{"compound": "W₂CoNiSi₂", "space_group": "R3̄m", "method": "AM05", "remark": "doubtful: it includes the strain energy of another functional's geometry", "formation energy [eV/atom]": 0.1}
{"compound": "MgTiO₃", "space_group": "P4mm", "method": "MACE-MPA-0+D3(BJ) (machine-learned potential)", "formation energy [eV/atom]": -2.9, "experiment": "MgTiO3 (R-3): formation enthalpy = -1570 kJ/mol (298 K, Kubaschewski's thermochemical tables)"}
{"compound": "AcMnTeO₆", "space_group": "P3̄1m", "method": "r²SCAN", "remark": "not the ground state", "formation energy [eV/atom]": -2.1}
{"compound": "La₄SnAsTe₂", "space_group": "P2/m", "method": "GGA-PBEsol", "formation energy [eV/atom]": -1.4}
{"compound": "Ti₂NbCoSi₄", "space_group": "Pmmm", "method": "LDA", "formation energy [eV/atom]": -0.5}
{"compound": "Pb₂SnTiO₆", "space_group": "P4/mmm", "method": "r²SCAN", "formation energy [eV/atom]": -2.1}
{"compound": "Ag₈Cd", "space_group": "I4/mmm", "method": "r2SCAN+rVV10", "formation energy [eV/atom]": 0.0}
{"compound": "Ba₆Tc₂N₆O", "space_group": "R3̄", "method": "MS-PBEl", "remark": "doubtful: it includes the strain energy of another functional's geometry", "formation energy [eV/atom]": -0.8}
{"compound": "ordered PdGe₀.₅Si₀.₅", "space_group": "Pmma", "method": "SevenNet-l3i5 (machine-learned potential)", "formation energy [eV/atom]": -0.4}
{"compound": "WSn2", "space_group": "Fddd", "method": "optB88-vdW", "remark": "doubtful: it includes the strain energy of another functional's geometry", "formation energy [eV/atom]": 0.2}
{"compound": "CaSnBi₂O₈", "space_group": "Imm2", "method": "GGA-PBEsol", "formation energy [eV/atom]": -1.4}
{"compound": "Ni₆Ga₂Al", "space_group": "C2/m", "method": "HSE", "remark": "doubtful: it includes the strain energy of another functional's geometry", "formation energy [eV/atom]": -0.3}
{"compound": "Ta₄B₃P", "space_group": "R3̄m", "method": "r²SCAN", "formation energy [eV/atom]": -0.7}
{"compound": "ordered Ba₀.₅Sr₀.₅In", "space_group": "R3m", "method": "SOGGA", "formation energy [eV/atom]": -0.3}
{"compound": "In3TeSeS2", "space_group": "P-1", "system": "P-1 order with 60% unlike pairs", "method": "PET-MAD-S 1.6 (machine-learned potential)", "formation energy [eV/atom]": -0.6}
{"compound": "ZrGeO₄", "space_group": "R3̄m", "method": "r²SCAN", "formation energy [eV/atom]": -2.4}
{"compound": "Hf₄InC₂Bi", "space_group": "P6̄m2", "method": "LDA", "formation energy [eV/atom]": -0.7}
{"compound": "Na4TeO5", "space_group": "I4", "method": "MACE-MPA-0 (machine-learned potential)", "formation energy [eV/atom]": -1.6}
{"compound": "Ti₃Pt", "space_group": "Cmcm", "method": "HSE", "remark": "doubtful: it relaxed to a cell whose proportions differ from the given one's by over 8%", "formation energy [eV/atom]": -0.5}
{"compound": "Au₆GaBi", "space_group": "Pmm2", "method": "HSE", "remark": "doubtful: it includes the strain energy of another functional's geometry", "formation energy [eV/atom]": 0.0}
{"compound": "ordered Cd₀.₇₅Hg₀.₂₅S₀.₅Se₀.₅", "space_group": "R3m", "method": "HSE", "formation energy [eV/atom]": -0.6}
{"compound": "Mg2GdCu", "space_group": "I4/mmm", "method": "HSE", "formation energy [eV/atom]": 0.1}
{"compound": "Hf2ZrNi4Sb4", "space_group": "I-42m", "method": "r²SCAN", "formation energy [eV/atom]": -0.7}
{"compound": "Ni₃In₂Sn₃", "space_group": "R3̄m", "method": "r2SCAN+rVV10", "formation energy [eV/atom]": 0.3}
{"compound": "In3GaP2Bi2", "space_group": "Amm2", "method": "r²SCAN", "formation energy [eV/atom]": -0.1}
{"compound": "Ti₃Co₂NiSi₃", "space_group": "Amm2", "method": "r²SCAN", "formation energy [eV/atom]": -0.8}
{"compound": "HfSb", "space_group": "Cmcm", "method": "GGA-PBEsol", "formation energy [eV/atom]": -0.6}
{"compound": "K₂CuAuF₆", "space_group": "I4/mmm", "method": "LDA", "formation energy [eV/atom]": -2.0}
{"compound": "CdVO₃", "space_group": "I4/mcm", "method": "optPBE-vdW", "formation energy [eV/atom]": -2.0}
{"compound": "HfTa₄W₅", "space_group": "P4/mmm", "method": "WC", "remark": "doubtful: it includes the strain energy of another functional's geometry", "formation energy [eV/atom]": 0.0}
{"compound": "ScAl₆BAs₈", "space_group": "P3m1", "method": "GGA-PBEsol", "formation energy [eV/atom]": -0.3}
{"compound": "HfTa₃Zr₄", "space_group": "Cmmm", "method": "r²SCAN", "formation energy [eV/atom]": 0.2}